DFT results

We ran r²SCAN+rVV10 with HSE06 band edges on ML palladium diselenide contacted by cadmium(101̄0) (remark: this method failed a lab check: a barrier's change between two contacts, against spectra) and found that its φBn is 0.663 eV and its φBp is 1.58 eV. When the junction between Al₀.₁₈₇₅Ga₀.₈₁₂₅N and In₀.₁₈₇₅Al₀.₆₂₅Ga₀.₁₈₇₅N grown on Al₀.₁₈₇₅Ga₀.₈₁₂₅N(0001) is calculated with HSE06 + spin-orbit coupling, the conduction band offset Ec(second layer) − Ec(first layer) is -0.0513 eV, the computed band gap Eg of the first layer is 3.60 eV and the computed band gap Eg of the second layer is 3.68 eV. We ran r²SCAN+rVV10 on Pa3̄ zinc diselenide (100)/F4̄3m cadmium selenide (100) and found that its interfacial work of separation is 0.508 J/m^2, its shortest interfacial contact distance is 3.03 Å and its interfacial dipole is -0.218 eV. We ran r²SCAN+rVV10 on F4̄3m beryllium selenide (100)/R3̄m barium hexafluorotitanate (101̄0) and found that its interfacial work of separation is 0.592 J/m^2, its shortest interfacial contact distance is 1.57 Å and its interfacial dipole is 1.31 eV. We ran r²SCAN+rVV10 with HSE06 band edges on Fm3̄m scandium monoselenide (100) on P4/nmm tungsten trioxide (001) (remark: this method failed a lab check: a barrier's change between two metals on one substrate) and found that its φBn is -0.815 eV and its φBp is 2.48 eV. We ran r²SCAN on orthorhombic CaPtGa (Pnma) and found that its atomic volume is 19.8 A^3/atom. In experiments on it, the volume is 20.14 Å³/atom (diffraction). We ran r²SCAN with HSE06 band edges on the a-ZrO₂–Sn₃Zn interface (remark: a learned potential made the glass; doubtful) and found that its φBp is 3.70 eV. When R3m potassium nitrate (112̄0)/Ibam Ba₂ZnSb₂(010) is calculated with r²SCAN+rVV10, the interfacial work of separation is 0.447 J/m^2, the shortest interfacial contact distance is 2.77 Å and the interfacial dipole is 0.0703 eV. When Pm3̄m TbHg(111)/Pnnm OsAs₂(010) is calculated with r²SCAN+rVV10, the shortest interfacial contact distance is 2.70 Å and the interfacial dipole is -2.10 eV. When Cmce LaOS(110) deposited on R3̄m Ge₄As₂Te₇(0001) is calculated with r²SCAN+rVV10 with HSE06 band edges, the valence band offset Ev(film) − Ev(substrate) is 0.0310 eV and the conduction band offset Ec(film) − Ec(substrate) is 2.38 eV. When Fm3̄m platinum(111)/I4/mmm zirconium dihydride (101), fit 2 is calculated with r²SCAN+rVV10, the interfacial work of separation is 3.89 J/m^2, the shortest interfacial contact distance is 1.98 Å and the contact potential across the interface is 2.05 eV. When Pnma Sb2S3(101) on Amm2 BaTiO3(100), fit 2 is calculated with r²SCAN+rVV10 with HSE06 band edges, the valence band offset Ev(film) − Ev(substrate) is 2.29 eV and the conduction band offset Ec(film) − Ec(substrate) is 0.563 eV. When the junction between lanthanum scandate and calcium stannate grown on KTaO₃(001) is calculated with a dielectric-dependent hybrid + spin-orbit coupling (remark: this method failed a lab check: barrier for electrons), the conduction band offset Ec(second layer) − Ec(first layer) is -2.20 eV. We ran r²SCAN+rVV10 on P6₃/mmc Ti₂AlC(0001)/Pm3̄m LaZn(111) and found that its interfacial work of separation is 2.99 J/m^2, its shortest interfacial contact distance is 2.73 Å and its contact potential across the interface is 1.38 eV. When Pnma nickel monosilicide (111)/P4/nmm NaMgAs(001) is calculated with r²SCAN+rVV10 (remark: this method failed a lab check: work of separation), the interfacial work of separation is 0.943 J/m^2. We ran r²SCAN+rVV10 on P3̄m1 hafnium disulfide (0001)/Fm3̄m potassium hexachlorostannate (111) and found that its interfacial work of separation is 0.254 J/m^2, its shortest interfacial contact distance is 3.58 Å and its interfacial dipole is -0.0264 eV.